Computed values

- trigonal Hf2Zr3TiN6 in No. 156, -3.6% (0001) biaxial strain: r²SCAN+rVV10 electronic DOS in a window of about ±0.4 eV centered on the Fermi energy 0.307 states/eV per atom
- trigonal MnZnO2 in No. 156, ferromagnetically ordered: PBE+U total magnetic moment per atom 1.2 Bohr magnetons per atom
- monoclinic GeSi2N4 in No. 11, uniaxially strained by +0.8% along [010]: DFT (PBEsol) d_max from N to its first coordination shell 1.852 Å, average strain perpendicular to the loading direction -0.157 %
- rocksalt titanium carbide: SCAN mean atomic volume 10 Å^3/atom [experimental value: volume 10.13 Å³/atom (diffraction)]
- MnZnS2 in Cm, -0.75% biaxial strain in the (001) plane: PET-OMat-S (machine-learned potential) E(ε) − E(0) 0.863 meV atom⁻¹, mean in-plane stress (negative in compression) -0.895 GPa
- rhombohedral ZrWSiN in No. 160, at 15 GPa: DFT-LDA unit cell dimension a 3.094 Å, lattice constant c 18.68 Å, volumetric mass density 10.21 g/cc, mean nearest-neighbour (NN) spacing 2.218 Å, shortest bond length from Si to its first coordination sphere 2.557 Å, d_max from Si to its first coordination shell 2.762 Å
- orthorhombic Hf2ZrNbO8 in No. 25: DFT (PBE) unit cell dimension a 3.592 Å, lattice constant b 3.592 Å, lattice constant c 10.40 Å, volumetric mass density 8.280 g/cc, mean nearest-neighbour (NN) spacing 2.061 Å, shortest bond length from Nb to its first coordination sphere 2.043 Å
- hexagonal RbAu4Cd6 in No. 187: PET-OMat-S (machine-learned potential) arithmetic mean of the Voigt and Reuss shear moduli 13.21 GPa, Hill-averaged Young's modulus 36.48 GPa, elastic stiffness constant C11 69.92 GPa, elastic stiffness constant C12 44.93 GPa, elastic stiffness constant C13 41.69 GPa, elastic stiffness constant C33 63.64 GPa